Simulation summary

Compound, Space group, System, Functional, Remark, Computed band gap [eV], measured
MgZn₂O₃, "Imm2, No. 44", "(010) surface, 19.4 Å thick", HSE06@PBE, -, 3.27, "MgZn2O3 (alloy, P63mc): band gap = 3.99 eV (film, optical transmission)"
FeAs₄, "C2/c, No. 15", -, DFT-r2SCAN, -, 0.51, -
TaMo5, Cmmm, -, DFT-PBEsol, -, 0.00, -
1T-HfS₂, "P-3m1, No. 164", "isolated sheet, 3 monolayers", HSE06@PBE, -, 2.01, HfS2 (P-3m1): band gap = 1.96 eV (n-type)
InN, -, "(11-20) surface, 7.2 Å thick", HSEsol, -, 1.21, bulk InN (P63mc): band gap = 0.7 eV (photoluminescence)
Li₃AlGa₂O₆, "C2/m, No. 12", -, GW (G0W0@PBE), -, 3.86, -
KCl, -, "(110) surface slab, t ≈ 8 Å, outermost K atoms replaced with Na", DFT-r2SCAN, doubtful: the cell isn't fully relaxed, 4.22, -
Al₂PSb, "R3m, No. 160", "(11-20) surface, 8.3 Å thick", DFT-PBE, -, 0.94, -
Y₂Sc₂Si₃, "P-6m2, No. 187", -, DFT-PBEsol, -, 0.00, -
PbS, -, "(001) surface slab, around 15 Å in thickness", PBEsol+U, -, 0.60, -
rock-salt ZnO, Fm-3m, "(001) surface, 12.8 Å film", HSE06@PBE, -, 2.55, "bulk ZnO (phase not stated): band gap = 3.37 eV (direct, bulk, approximate)"
PbBrI, "P3m1, No. 156", "isolated sheet, 3 monolayers", DFT-PBEsol, -, 2.31, -
SiO2, Cc, -, DFT-PBE, -, 5.54, "SiO2 (amorphous, fused silica): band gap = 9.0 eV (298 K)"
Mo₃Fe₂CoB₃, "Amm2, No. 38", -, DFT-PBE, -, 0.00, -
hexagonal GaTe, "P6₃/mmc, No. 194", -, HSE06@PBE, -, 0.59, "GaTe (P63/mmc): smallest direct gap = 1.45 eV (film, optical transmission)"
ScInN₂, -, "(010) surface slab, t ≈ 9 Å, outermost Sc atoms replaced with Y", DFT-HSE06, -, 2.29, -
BN, -, sheet, r2SCAN+D4, -, 5.24, -
Hg2GeO4, Fddd, "sheet, 2 layers", HSE06@PBE, -, 3.70, -
Ga₃Al₂PSbAs₃, "Cm, No. 8", -, HSE06@PBE, -, 1.14, -
NaN3, C2/m, "(100) surface, 17.7 Å film", HSE06@PBE, -, 5.37, -
Pb₂HfTiO₆, "P4mm, No. 99", -, DFT-HSE06, -, 3.55, -
AlGaSe2, -, sheet, PBE+D3, -, 2.23, -
zabuyelite (Li₂CO₃), "C2/c, No. 15", "(001) surface, 11.5 Å thick", PBE0@PBE, -, 7.52, "bulk Li2CO3 (C2/c): optical gap = 7.5 eV (roughly, between 7.1 and 7.6 eV by the onset's assumed shape, at 295 K, by reflection electron energy loss spectroscopy)"
Al₄PSbAs₂, "I-4, No. 82", -, DFT-r2SCAN, -, 1.40, -
CaPtGa, "Pnma, No. 62", -, r2SCAN+rVV10+SOC, -, 0.00, -
hcp Ag, -, "(11-20) surface, 5.7 Å thick", DFT-PBEsol, -, 0.00, "bulk Ag (phase not stated): band gap = 0 eV (a metal, no gap)"
VNi₃Te₈, "C2/m, No. 12", "isolated sheet, 1L", DFT-HSE06, -, 0.00, -
CaCdF4, Pmmn, -, DFT-PBE, -, 4.13, -
MoSe₂, -, isolated sheet, DFT-PBEsol, -, 1.46, -
HfZr₃Al₄N₈, "P-3m1, No. 164", -, DFT-PBEsol, -, 0.00, -
Zn₂SnGeP₄, "I-4, No. 82", -, DFT (LDA), -, 0.95, -
SnBi₂Se₂Te₂, "R3m, No. 160", "isolated sheet, 1L", DFT-HSE06, -, 0.49, -